As measured, AuSrSb (P63/mmc) has a volume of 27.40 Å³/atom (diffraction). Calculations on AuSrSb (I4<sub>1</sub>md) with r2SCAN+rVV10 yield a cell volume per atom of 28.3 Å3/atom.

With r²SCAN, we obtain for Co<sub>3</sub>TcTh<sub>2</sub> (R-3m) (non-spin-polarized) a cell volume per atom of 16.5 Å3/atom.